Relaxed structures from a DFT study of interstitial K in Y3Al5O12 (Ia-3d)

They can include metastable forms and reference structures, such as a clean host or a free molecule. Learned potentials proposed many of the starting structures, and made any amorphous part.

A periodic cell (Al20KO48Y12, charge +1), relaxed in DD-RSH-CAM with forces of up to 0.16 eV/Å left:
81
Lattice="6.0052 6.0052 -6.0052 6.0052 6.0052 6.0052 6.0052 -6.0052 -6.0052" pbc="T T T"
O 11.704 -0.052 -10.141
Al 10.492 -0.237 -8.908
O 13.224 2.422 -8.741
O 9.434 1.153 -8.509
Al 11.997 3.016 -7.561
O 8.465 3.345 -7.218
O 7.823 -0.434 -6.481
O 11.423 1.808 -6.408
O 12.585 4.192 -6.385
O 6.702 -4.141 -6.211
Al 9.196 -1.465 -6.062
Al 12.027 0.02 -5.968
Y 9.023 1.515 -5.978
Al 9.053 4.483 -6.01
Y 14.996 4.489 -5.959
Al 6.056 5.847 -5.966
Al 11.98 5.975 -5.977
O 6.625 1.828 -5.672
O 10.268 -0.293 -5.379
O 7.842 5.6 -5.445
O 13.725 6.284 -5.393
O 8.765 -2.607 -4.794
O 14.385 2.624 -4.778
O 9.634 3.365 -4.788
K 4.992 -4.017 -4.479
Y 6.732 -2.273 -4.486
Al 5.997 3.014 -4.505
Y 12.003 2.998 -4.484
O 6.398 -0.24 -4.171
O 12.369 0.629 -4.179
O 11.629 5.381 -4.188
O 8.712 1.262 -3.587
O 15.288 4.719 -3.572
O 9.388 7.192 -3.558
O 4.793 2.417 -3.371
O 7.223 3.582 -3.385
O 13.123 8.359 -3.241
Y 4.476 0.028 -2.969
Y 10.52 0.018 -2.988
Al 9.025 3.02 -2.998
Al 14.979 2.975 -2.988
Y 7.518 5.949 -2.969
Al 10.508 5.973 -2.981
Y 13.495 5.991 -3.008
Al 9.124 8.956 -2.951
Al 7.539 0.191 -2.903
O 4.862 -2.303 -2.753
O 10.813 2.418 -2.559
O 13.196 3.58 -2.581
O 8.572 -1.18 -2.481
O 2.633 1.229 -2.367
O 9.377 4.776 -2.378
O 11.639 6.562 -1.766
O 6.362 0.642 -1.72
O 5.635 5.347 -1.675
Y 6.004 3.003 -1.48
Y 11.974 8.974 -1.48
Al 12.02 2.993 -1.405
O 8.348 2.634 -1.284
O 3.642 3.363 -1.24
O 9.56 8.638 -1.196
O 4.229 -0.366 -0.594
O 7.777 6.377 -0.583
O 10.162 0.429 -0.453
O 11.425 4.221 -0.227
Al 8.772 1.487 -0.057
Y 3.028 1.476 0.007
Y 8.952 4.518 0.008
Al 11.956 6.126 -0.01
Al 8.972 7.509 0.02
O 11.357 10.122 0.279
O 5.416 1.794 0.41
O 6.583 4.223 0.424
O 10.192 6.39 0.597
O 8.958 2.7 1.177
Al 6.013 2.998 1.544
O 8.599 4.843 2.484
O 4.827 3.624 2.712
Al 8.849 3.058 3.006
Al 7.482 6.054 3.05
O 6.344 5.466 4.257

A periodic cell (Al20KO48Y12, net moment 1 μB), relaxed in DD-RSH-CAM with forces of up to 0.11 eV/Å left:
81
Lattice="6.0052 6.0052 -6.0052 6.0052 6.0052 6.0052 6.0052 -6.0052 -6.0052" pbc="T T T"
O 11.568 0.385 -10.224
Al 10.473 -0.041 -8.982
Al 15.07 3.066 -8.94
O 13.216 2.655 -8.593
O 9.364 1.207 -8.432
Al 11.982 3.068 -7.484
O 8.414 3.331 -7.238
O 7.819 -0.365 -6.594
O 11.412 1.823 -6.375
O 12.607 4.237 -6.33
Al 9.039 4.482 -6.066
Al 9.062 -1.472 -6.027
Al 11.982 0.023 -5.958
Y 9.008 1.505 -6.007
Y 15.008 4.502 -5.994
Al 12.058 5.995 -6.006
O 6.602 1.777 -5.644
O 7.808 5.591 -5.639
O 10.23 -0.319 -5.395
O 13.812 6.377 -5.402
O 8.613 -2.592 -4.803
O 14.42 2.638 -4.78
O 9.611 3.371 -4.825
Y 5.747 -2.757 -4.521
Al 5.999 2.984 -4.523
Y 12.015 3.003 -4.507
K 7.498 7.473 -4.46
O 6.362 -0.586 -4.225
O 12.384 0.625 -4.204
O 11.658 5.43 -4.21
O 8.638 1.201 -3.63
O 15.334 4.78 -3.591
O 4.804 2.416 -3.369
O 7.243 3.544 -3.415
O 9.451 7.221 -3.407
O 13.217 8.407 -3.373
Y 4.504 0.057 -3.055
Al 7.519 -0.002 -3.004
Y 10.511 0.01 -3.012
Al 9.041 2.951 -3.025
Al 15.009 3.031 -3.028
Al 10.547 5.982 -2.966
Y 13.513 6.011 -3.008
Al 14.97 9.011 -2.992
O 10.792 2.39 -2.684
Y 7.506 5.671 -2.683
O 4.737 -2.366 -2.614
O 13.202 3.589 -2.638
O 8.681 -1.165 -2.393
O 2.648 1.222 -2.41
O 9.465 4.716 -2.397
O 6.379 0.579 -1.807
O 11.689 6.597 -1.78
O 5.551 5.396 -1.714
Y 6.119 3.042 -1.488
Al 11.96 3.023 -1.531
Y 12.018 8.998 -1.5
O 3.62 3.404 -1.26
O 8.45 2.564 -1.228
O 9.612 8.675 -1.166
O 4.272 -0.386 -0.632
O 10.193 0.316 -0.606
O 7.772 6.415 -0.551
O 12.404 1.802 -0.407
O 11.397 4.266 -0.405
Y 3.265 1.52 -0.228
Al 11.954 11.942 -0.059
Al 9.03 1.476 0.001
Y 8.895 4.492 -0.042
Al 12.015 6.035 -0.032
Al 9.014 7.523 0.014
O 11.407 10.169 0.33
O 5.436 1.796 0.355
O 6.569 4.23 0.437
O 10.21 6.372 0.584
O 9.584 2.65 1.207
Al 5.988 3.003 1.528
O 8.637 4.812 2.425
O 4.823 3.61 2.685
Al 7.497 6.008 3.006
O 6.339 5.398 4.172

A periodic cell (Al20KO48Y12, charge -1, net moment 2 μB), relaxed in DD-RSH-CAM with forces of up to 0.12 eV/Å left:
81
Lattice="6.0052 6.0052 -6.0052 6.0052 6.0052 6.0052 6.0052 -6.0052 -6.0052" pbc="T T T"
O 11.588 0.38 -10.221
Al 10.48 -0.045 -8.989
O 13.217 2.626 -8.585
O 9.368 1.194 -8.421
Al 11.986 3.051 -7.475
O 8.407 3.314 -7.232
O 7.816 -0.356 -6.595
O 11.417 1.812 -6.362
O 12.615 4.223 -6.326
Al 9.035 4.466 -6.062
Al 9.053 -1.47 -6.026
Al 11.981 0.003 -5.953
Y 9.007 1.5 -6.006
Y 15.007 4.509 -6
Al 12.051 5.985 -6.003
O 7.795 5.568 -5.666
O 6.623 1.8 -5.641
O 10.223 -0.32 -5.393
O 13.805 6.371 -5.393
O 8.619 -2.577 -4.795
O 14.398 2.649 -4.8
O 9.601 3.361 -4.814
Y 5.722 -2.706 -4.506
Al 6.011 3.017 -4.53
Y 12.011 3.006 -4.501
K 7.54 7.469 -4.498
O 6.402 -0.558 -4.234
O 12.367 0.617 -4.212
O 11.653 5.416 -4.196
O 8.647 1.21 -3.617
O 15.335 4.791 -3.616
O 4.788 2.457 -3.428
O 7.241 3.567 -3.394
O 13.216 8.393 -3.37
O 9.445 7.221 -3.34
Al 15.011 3.035 -3.058
Y 4.502 0.044 -3.04
Al 7.533 -0.001 -3.004
Y 10.51 0.009 -3.008
Al 9.033 2.961 -3.005
Y 13.516 6.008 -3.006
Al 14.972 9.002 -2.985
Al 10.548 5.981 -2.947
Al 9.066 9.066 -2.94
O 10.793 2.397 -2.68
Y 7.509 5.701 -2.654
O 4.729 -2.396 -2.575
O 13.205 3.599 -2.646
O 2.601 1.236 -2.465
O 8.686 -1.173 -2.396
O 9.452 4.722 -2.391
O 6.429 0.56 -1.785
O 11.701 6.611 -1.779
O 5.563 5.402 -1.715
Y 6.044 2.961 -1.502
Al 11.967 3.027 -1.533
Y 12.019 9.003 -1.503
O 3.606 3.448 -1.289
O 8.452 2.58 -1.218
O 9.614 8.694 -1.167
O 4.285 -0.441 -0.613
O 10.186 0.325 -0.608
O 7.774 6.407 -0.542
Y 3.293 1.502 -0.351
O 12.403 1.798 -0.423
O 11.409 4.282 -0.43
Al 9.015 1.477 0.002
Y 8.971 4.505 0.039
Al 12.019 6.051 -0.022
Al 9.012 7.537 0.002
O 11.405 10.185 0.317
O 5.438 1.77 0.391
O 6.553 4.22 0.422
O 10.231 6.428 0.557
O 9.575 2.608 1.23
Al 5.993 2.998 1.525
O 8.588 4.784 2.442
O 4.828 3.611 2.682
Al 7.478 6.003 2.997
O 6.324 5.399 4.168
Al 5.952 5.947 5.942

A periodic cell (Al20KO48Y12, net moment 1 μB), relaxed in DD-RSH-CAM with forces of up to 0.10 eV/Å left:
81
Lattice="6.0052 6.0052 -6.0052 6.0052 6.0052 6.0052 6.0052 -6.0052 -6.0052" pbc="T T T"
O 11.671 -0.085 -10.158
Al 10.49 -0.255 -8.902
O 13.277 2.514 -8.622
O 9.434 1.141 -8.52
Al 11.986 3.045 -7.537
O 8.463 3.328 -7.222
O 7.838 -0.428 -6.507
O 11.416 1.824 -6.399
O 12.566 4.22 -6.365
O 6.628 -4.166 -6.308
Al 9.211 -1.446 -6.063
Al 12.036 0.035 -5.974
Y 9.017 1.51 -5.973
Al 9.055 4.476 -6.027
Y 15.002 4.501 -5.969
Al 6.064 5.854 -5.98
Al 11.971 5.994 -5.971
O 6.62 1.805 -5.646
O 7.827 5.554 -5.468
O 10.28 -0.272 -5.379
O 13.725 6.291 -5.39
O 8.791 -2.533 -4.763
O 14.386 2.634 -4.78
O 9.626 3.362 -4.799
K 4.944 -4.066 -4.49
Y 6.74 -2.443 -4.542
Al 5.996 3.018 -4.507
Y 12.002 3.01 -4.492
O 6.424 -0.354 -4.17
O 12.373 0.644 -4.177
O 11.631 5.39 -4.179
O 8.692 1.25 -3.597
O 15.28 4.711 -3.568
O 9.473 7.24 -3.516
O 4.791 2.42 -3.375
O 7.218 3.575 -3.395
O 13.133 8.357 -3.244
Y 7.528 6.06 -3.052
Y 4.483 0.023 -2.959
Y 10.521 0.034 -2.979
Al 8.993 3.034 -3.019
Al 14.975 2.969 -2.979
Al 10.526 5.976 -2.959
Y 13.502 5.988 -3.002
Al 7.543 0.144 -2.913
Al 9.142 8.99 -2.918
O 4.827 -2.346 -2.744
O 10.781 2.429 -2.599
O 13.183 3.586 -2.595
O 8.633 -1.154 -2.399
O 2.633 1.234 -2.383
O 9.372 4.792 -2.393
O 6.369 0.632 -1.733
O 5.634 5.362 -1.67
O 11.66 6.545 -1.742
Y 5.995 3.017 -1.488
Al 11.982 2.999 -1.45
Y 11.977 8.952 -1.476
O 8.339 2.644 -1.299
O 3.635 3.378 -1.238
O 9.604 8.636 -1.171
O 4.228 -0.37 -0.589
O 7.783 6.4 -0.565
O 10.146 0.444 -0.465
O 11.42 4.215 -0.255
Al 8.751 1.496 -0.073
Y 8.939 4.53 -0.026
Al 11.974 6.085 0.016
Al 8.987 7.514 0.035
Y 2.981 1.481 0.091
O 11.361 10.12 0.267
O 5.443 1.803 0.409
O 6.582 4.237 0.423
O 10.201 6.381 0.613
O 8.941 2.716 1.159
Al 6.022 3.007 1.546
O 8.599 4.845 2.495
O 4.85 3.646 2.719
Al 8.86 3.065 3.002
Al 7.484 6.061 3.05
O 6.344 5.461 4.247
